DFT results

B₄Fe₄Zn (space group Immm) / r²SCAN / mean atomic volume 8.7 Å3/atom
NaOH·H2O (space group Pc) / rev-vdW-DF2 / mean atomic volume 8.7 Å3/atom
cubic antiperovskite manganese copper nitride / GGA-PBE / mean atomic volume 11.3 Å3/atom
NaTaB2O6 (space group Pmn21) / r²SCAN / mean atomic volume 13.2 Å3/atom
AsKPt (space group P2₁3) / r2SCAN+rVV10 / mean atomic volume 24.6 Å3/atom
RhPS (space group P213) / r2SCAN+rVV10 / mean atomic volume 15.0 Å3/atom
strontium hydride (space group I4/mmm) / HSE / mean atomic volume 13.7 Å3/atom [observed: SrH2 (Pnma): volume 14.93 Å³/atom (293 K, diffraction)]
BaNb₂Se₆W (space group P6̄2m) / r2SCAN+rVV10 / mean atomic volume 25.5 Å3/atom
vanadium pentoxide (space group C2/m) / r2SCAN+rVV10 / mean atomic volume 12.5 Å3/atom [observed: V2O5 (Pmmn): volume 12.80 Å³/atom (292 K, diffraction)]
Mo₃Sb (space group Pm3̄n) / GGA-PBE / mean atomic volume 16.7 Å3/atom
As₂Be₂Ca (space group P3̄m1) / r²SCAN / mean atomic volume 17.6 Å3/atom
AlCaHSi (space group P3m1) / r²SCAN / mean atomic volume 17.4 Å3/atom
AgAuCl₂ (space group Pccm) / vdW-DF-cx / mean atomic volume 24.2 Å3/atom
CsMoO₄Tl (space group I4̄) / r²SCAN / mean atomic volume 25.2 Å3/atom
GeLaLiS₄ (space group P2₁/m) / r²SCAN / mean atomic volume 24.2 Å3/atom
CsVO3 (space group Pbcm) / r2SCAN+rVV10 / mean atomic volume 18.6 Å3/atom [observed: volume 19.11 Å³/atom (diffraction)]
K₂P₂Pt (space group Cmcm) / r²SCAN / mean atomic volume 24.6 Å3/atom
BeCuLiSe₂ (space group P4̄m2) / r²SCAN / mean atomic volume 16.5 Å3/atom
Cu₃S₂ (space group P6₃/mmc) / r²SCAN / mean atomic volume 15.8 Å3/atom
NaCl-type ruthenium monohydride / r²SCAN / mean atomic volume 7.8 Å3/atom
H₃Li₂Na (space group P3̄m1) / r2SCANh / mean atomic volume 9.9 Å3/atom
GaNaTe₂ (space group I4/mcm) / HSE06+D3 / mean atomic volume 26.2 Å3/atom
CaLaIn2 (space group I4/mmm) / GGA-PBE / mean atomic volume 29.9 Å3/atom
AgBrCl (space group P1̄) / LDA / mean atomic volume 23.7 Å3/atom